First-principles data

According to DFT-r2SCAN, NiGeTe (#198) has an elastic shear modulus of 51 GPa and a Young's modulus of 131 GPa.
According to DFT-PBEsol, Mo₃V₂H (#119) has an elastic shear modulus of 100 GPa and a Young's modulus of 264 GPa.
At the DFT-r2SCAN level, TaTiB₂ (#109) shows an elastic shear modulus of 208 GPa and a Young's modulus of 493 GPa.
At the DFT-r2SCAN level, triclinic WO₃ (#2) shows an elastic shear modulus of 43 GPa and a Young's modulus of 97 GPa.
At the DFT-r2SCAN level, Ca3AlO (Pm-3m) shows an elastic shear modulus of 32 GPa and a Young's modulus of 80 GPa.
According to DFT-r2SCAN, TaCsO₃ (#99) has an elastic shear modulus of 35 GPa and a Young's modulus of 90 GPa.
At the DFT-r2SCAN level, TaC (R-3m) shows an elastic shear modulus of 205 GPa and a Young's modulus of 507 GPa. In the lab, TaC (Fm-3m) shows a shear modulus of 216 GPa (room-temperature experiment of Brown et al. 1966) and a Young's modulus of 560 GPa.
At the DFT-r2SCAN level, InTlF₆ (#148) shows an elastic shear modulus of 17 GPa and a Young's modulus of 42 GPa.
According to DFT-r2SCAN, YOBr (P4/nmm) has an elastic shear modulus of 23 GPa and a Young's modulus of 56 GPa.
According to DFT-r2SCAN, Co₂CsAs₂ (#139) has an elastic shear modulus of 38 GPa and a Young's modulus of 91 GPa.
At the DFT-r2SCAN level, CeBaN₂ (#194) shows an elastic shear modulus of 45 GPa and a Young's modulus of 119 GPa.
According to DFT-r2SCAN, Pt₂IrLaSi (#99) has an elastic shear modulus of 67 GPa and a Young's modulus of 177 GPa.
At the DFT-r2SCAN level, AlZr₆O (#148) shows an elastic shear modulus of 44 GPa and a Young's modulus of 117 GPa.
At the DFT-r2SCAN level, Al₂HgGeSb₄ (#121) shows an elastic shear modulus of 28 GPa and a Young's modulus of 72 GPa.
At the DFT-r2SCAN level, L12-ordered Pt₃Co shows an elastic shear modulus of 97 GPa and a Young's modulus of 257 GPa.
At the DFT-r2SCAN level, AlOF (#31) shows an elastic shear modulus of 68 GPa and a Young's modulus of 179 GPa.
At the r2SCAN+rVV10 level, LuSbS3 (Pnma) shows an elastic shear modulus of 22 GPa and a Young's modulus of 56 GPa.
At the r2SCAN+rVV10 level, Ge₄S₅ (#87) shows an elastic shear modulus of 34 GPa and a Young's modulus of 86 GPa.
According to r2SCAN+rVV10, ordered CdSe₀.₂₅S₀.₇₅ (#121) has an elastic shear modulus of 16 GPa and a Young's modulus of 43 GPa.
At the DFT-r2SCAN level, TiZr₂B₆ (#191) shows an elastic shear modulus of 244 GPa and a Young's modulus of 550 GPa.
At the r2SCAN+U level, Mn₅Zn₃O₈ (#81) shows an elastic shear modulus of 30 GPa and a Young's modulus of 84 GPa.
At the DFT-r2SCAN level, Al₅BO₅ (#143) shows an elastic shear modulus of 52 GPa and a Young's modulus of 137 GPa.
According to DFT-r2SCAN, Ta₂Se (#12) has an elastic shear modulus of 69 GPa and a Young's modulus of 179 GPa.
According to DFT-PBEsol, GaPr₄La₂Li₂ (#139) has an elastic shear modulus of 13 GPa and a Young's modulus of 34 GPa.
At the DFT-r2SCAN level, W₂Nb₂TiC₅ (#166) shows an elastic shear modulus of 207 GPa and a Young's modulus of 515 GPa.
At the r2SCAN+U level, Cu4MgTa3O12 (R3) shows an elastic shear modulus of 93 GPa and a Young's modulus of 241 GPa.
At the r2SCAN+rVV10 level, MgAg₂GeTe₄ (#121) shows an elastic shear modulus of 13 GPa and a Young's modulus of 36 GPa.
At the r2SCAN+rVV10 level, Li2CaSn2Te4 (R-3m) shows an elastic shear modulus of 22 GPa and a Young's modulus of 55 GPa.
At the DFT-r2SCAN level, Cu₄Pt₃IrAs (#38) shows an elastic shear modulus of 58 GPa and a Young's modulus of 158 GPa.
At the r2SCAN+rVV10 level, Bi₁₂LaSr₁₅Br₄ (#20) shows an elastic shear modulus of 14 GPa and a Young's modulus of 36 GPa.
At the DFT-r2SCAN level, Pt₃Mg₄H₅ (#107) shows an elastic shear modulus of 48 GPa and a Young's modulus of 124 GPa.
According to r2SCAN+rVV10, Al₃₈CdTiSb₄₀ (#81) has an elastic shear modulus of 30 GPa and a Young's modulus of 76 GPa.